DFT results

| Compound | Symmetry | Case | Theory | Result | observed |
|---|---|---|---|---|---|
| trigonal Zn3S2Se | P31m, #157 | - | HSE06 | computed lowest direct band-gap energy E_dir 2.994 eV | - |
| cubic GaLiNa2F6 | Fm-3m, #225 | - | HSE06 | computed lowest direct band-gap energy E_dir 8.402 eV | - |
| rhombohedral AlB4N5 | R3m, #160 | pressurized to 20 GPa | r²SCANh | computed lowest direct band-gap energy E_dir 5.369 eV | - |
| monoclinic ZrPbO3 | P21/m, #11 | pressurized to 12 GPa | HSE06 | computed lowest direct band-gap energy E_dir 3.963 eV | - |
| tetragonal AuK2H5 | I4mm, #107 | - | r2SCAN | computed lowest direct band-gap energy E_dir 1.969 eV | - |
| Ga5Al3P8 | P3m1 | - | DSH | computed lowest direct band-gap energy E_dir 2.676 eV | - |
| rhombohedral BaAs2Te4 | R-3m, #166 | - | SCAN | computed lowest direct band-gap energy E_dir 0.379 eV | - |
| orthorhombic Al3GaP3As | Pmm2, #25 | - | HSE06 | computed lowest direct band-gap energy E_dir 2.235 eV | - |
| rhombohedral Al3InAs2Sb2 | R3m, #160 | - | PBEsol | computed lowest direct band-gap energy E_dir 0.352 eV | - |
| Ga4AlP4As | Imm2 | +1.6% biaxial strain in the (010) plane, other dimensions held | HSE06 | computed lowest direct band-gap energy E_dir 2.099 eV | - |
| stannite ZnCu2SiTe4 | - | - | LAK | computed lowest direct band-gap energy E_dir 0.788 eV | band gap 1.47 eV (stannite, 300 K, direct) |
| As4SiS8 | F-43m | - | HSE06 | computed lowest direct band-gap energy E_dir 2.351 eV | - |
| trigonal Ga7InSe6S2 | P3m1, #156 | +2% [11-20] uniaxial strain | HSEsol+SOC | computed lowest direct band-gap energy E_dir 1.465 eV | - |
| half-Heusler NiYSb | - | -3.6% (001) biaxial strain, out-of-plane dimension fixed | PBEsol+SOC | computed lowest direct band-gap energy E_dir 1.246 eV | - |
| rhombohedral BiNa2KBr6 | R3, #146 | +1.6% (0001) biaxial strain, out-of-plane dimension fixed | HISS | computed lowest direct band-gap energy E_dir 4.886 eV; total energy per atom referenced to zero strain 1.866 meV atom⁻¹; mean in-plane normal stress in the tension-positive convention 0.527 GPa | - |
| trigonal Zn3CdBe2Te6 | P3m1, #156 | strained +1.5% in shear between [1-100] and [11-20] | HSE06 | computed lowest direct band-gap energy E_dir 2.155 eV; total energy per atom referenced to zero strain 0.525 meV atom⁻¹; shear stress σ_s 0.401 GPa | - |
| tetragonal LiO | P42/mnm, #136 | -1% biaxial strain parallel to (001) | RS-DDH | computed lowest direct band-gap energy E_dir 8.034 eV | unstrained LiO (P63/mmc): optical gap 3.0 eV (powder, 295 K, UV/Vis diffuse reflectance) |
| rhombohedral Sc4Ba3O9 | R-3m, #166 | lattice fixed to that of Ba3Lu4O9 | HSE06 | computed lowest direct band-gap energy E_dir 4.775 eV | - |
| trigonal Be5MgS2Te4 | P3m1, #156 | +1.5% [0001] uniaxial strain | r2SCAN | computed lowest direct band-gap energy E_dir 1.391 eV | - |
| orthorhombic Ge2ZrTiO8 | Imm2, #44 | lattice fixed to that of Hf2ZrTiO8 | HSE06 | computed lowest direct band-gap energy E_dir 2.741 eV | - |
| orthorhombic HfNa2K2Te4 | C222, #21 | - | HSE06 | computed lowest direct band-gap energy E_dir 2.771 eV; orientationally averaged effective hole mass (harmonic average) 0.936 m₀ | - |
| hexagonal ordered Ba0.5Ca0.5Se | P63/mmc, #194 | lattice fixed to that of BaCaS2 | HISS | computed lowest direct band-gap energy E_dir 3.573 eV | - |
| tetragonal Ga2CdSiAs4 | I-42m, #121 | - | HSE06 | computed lowest direct band-gap energy E_dir 1.154 eV; orientationally averaged effective hole mass (harmonic average) 0.152 m₀ | - |
| tetragonal TiPbO3 | - | -3.6% [100] uniaxial strain | HSE06 | computed lowest direct band-gap energy E_dir 3.689 eV | - |